First-principles data

Q: What does r²SCAN give for RuB4S4 in P1?
A: The density is 4.18 g/cm3 and the atomisation energy per atom is 4.95 eV/atom.

Q: What does r²SCAN give for LaNiZn in P-62m?
A: The net spin moment is 0.0 μB/atom.

Task: estimate the r²SCAN result for Ba3Cu2H8 in R-3m.
Answer: mean atomic volume 14 Å^3/atom

Q: What does r²SCAN give for Si: the Si(001) surface with 1 B, 1 Ge and 1 Si added, structure 4c62e3?
A: The total energy change from the initial state is -0.14 eV.

Q: What does VASP (LDA) give for the Mg PKA in InAs (ε = −1%)?
A: The minimum kinetic energy an atom needs to be displaced from its lattice site is 5.38 eV, the activation energy for return is 0.571 eV and the relaxation volume ΔV per pair is -19.9 Å^3.

Q: What does VASP (PBE+U) give for Ga23In13N36:Be (25 nm thick)?
A: The defect energy level relative to the valence band maximum is 0.6656 eV, the log₁₀ of the Shockley-Read-Hall (SRH) carrier lifetime is -7.52 s and the log₁₀ IQE at 10 A/cm² is 0.055 %.

Task: estimate the VASP (HSE06 on PBE+U geometries) result for the germanium–germanium center in GaN.
Answer: defect energy level relative to the valence band maximum 1.568 eV, PL energy 1.37 eV and radiative electron-capture coefficient Cn 1.26 10⁻¹³ cm³/s

Q: What does r²SCAN give for a (1 0 0)-oriented surface of HoCu4Cd in F-43m?
A: The surface energy γ is 1.6 J/m^2.

Task: estimate the r²SCAN result for alpha-sodium thioantimonate.
Answer: mean atomic volume 23 Å^3/atom
In experiments on it, the volume is 23.39 Å³/atom (diffraction).

Q: What does r²SCAN give for Sc2In2Zr3N4 in R-3m?
A: The formation energy per atom is -1.6 eV/atom.

Q: What does r²SCAN give for RbBe2F5 in P321?
A: The net spin moment is 0.0 μB/atom.

Task: estimate the r2SCAN+rVV10 result for a (2 1 1)-oriented surface of tetragonal dimolybdenum boride in I4/mcm.
Answer: surface energy γ 3.4 J/m^2

Q: What does r2SCAN+rVV10, averaged at 300 K give for thorite (thorium orthosilicate)?
A: The mean hole effective mass mh* is 1.44 m₀.

Task: estimate the HSE06 result for CoRhO2(OH)2 in C2/m.
Answer: calculated direct gap Eg^dir 2.90 eV

Q: What does VASP (PBEsol with hybrid band edges) give for sodium-doped SnS with a dopant concentration of 10^20.2 cm⁻³, grown at 700 °C and anion share 1?
A: The log10 of the p-type carrier density in 1/cm³ is 20.22, the base-10 logarithm of the equilibrium solubility in cm⁻³ is 20.55 and the supersaturation Δμ is -0.180 eV.

Task: estimate the r²SCAN result for TiCoGa5 in Cmmm.
Answer: density 7.16 g/cm3, energy above the convex hull of competing phases 120 meV atom⁻¹, atomisation energy per atom 3.57 eV/atom and density of states at the Fermi level 0.42 per eV per atom

Q: What does r²SCAN give for hP16-tungsten triboride?
A: The formation energy per atom is -0.3 eV/atom.

Task: estimate the r2SCAN+U result for LiLa2FeO6 in R-3.
Answer: maximum magnetic moment on an individual atom 2.65 Bohr magnetons, saturation magnetization 0.00 T and ferromagnetic stabilization energy relative to the lowest competing magnetic order -9 meV per magnetic atom

Q: What does r²SCAN give for Ba2YFeO6 in Fm-3m?
A: The maximum magnetic moment on an individual atom is 2.40 Bohr magnetons, the saturation magnetization is 0.00 T and the ferromagnetic stabilization energy relative to the lowest competing magnetic order is -14 meV per magnetic atom.

Q: What does r2SCAN+rVV10 give for Na2Cd3Cl8 in R-3m?
A: The density is 3.37 g/cm3, the energy above the convex hull of competing phases is 8 meV atom⁻¹ and the atomisation energy per atom is 2.93 eV/atom.

Q: What does RPBE give for a (1 1 0)-oriented surface of EuIrP in P213?
A: The energy of nitrogen adsorption with the revised Perdew–Burke–Ernzerhof (RPBE) functional is -0.15 eV.

Task: estimate the r²SCAN result for the (100) surface of rock-salt YSb in Fm-3m.
Answer: workfunction 4.1 eV

Q: What does our DFT code (r2SCAN) give for MoTe2, doped with 10^18.5 cm⁻³ Nb, grown at 650 °C with anion share 0.3?
A: The log10 of the p-type carrier density in 1/cm³ is 18.35, the acceptor ionisation energy is 0.0649 eV, the base-10 logarithm of the equilibrium solubility in cm⁻³ is 20.89 and the supersaturation Δμ is -0.774 eV.

Q: What does r2SCAN+rVV10 give for 2H delafossite YCuO2?
A: The mean atomic volume is 15 Å^3/atom.